Computed values

DFT (LDA) run on MoSSe in P6₃mc, isolated sheet, 2-layer-thick film (remark: doubtful) finished: electron affinity (EA) = 5.22 eV
PBE0+D4 run on BN, isolated sheet finished: electron affinity (EA) = 0.68 eV
optB88-vdW run on α-SnSe in Pnma, isolated sheet, number of layers: 1 finished: electron affinity (EA) = 3.48 eV; vs observed: SnSe (orthorhombic (GeS-type, Pnma)): electron affinity = 4.03 eV ((100) face, photoemission plus optical absorption)
WC run on Si₂CGe in R3m, (112̄0) slab, 3.5-Å-thick slab finished: electron affinity (EA) = 4.15 eV
HSE06@PBE run on baddeleyite (ZrO₂), (010) slab, 5.2-Å-thick slab finished: electron affinity (EA) = 1.36 eV; vs observed: ZrO2 (phase not stated): electron affinity = 2.07 eV
DFT (PBE) run on alpha-MoO₃ in Pnma, isolated sheet, 2-layer-thick film finished: electron affinity (EA) = 6.74 eV; vs observed: MoO3 (Pnma): electron affinity = 6.4 eV
DFT (PBEsol) run on TiO₂, (001)-oriented film, thickness ≈ 14 Å, S substituted for the outermost O finished: electron affinity (EA) = 5.24 eV
DFT (PBE) run on rock-salt RbBr, (001) slab, 10.2-Å-thick slab finished: electron affinity (EA) = 1.62 eV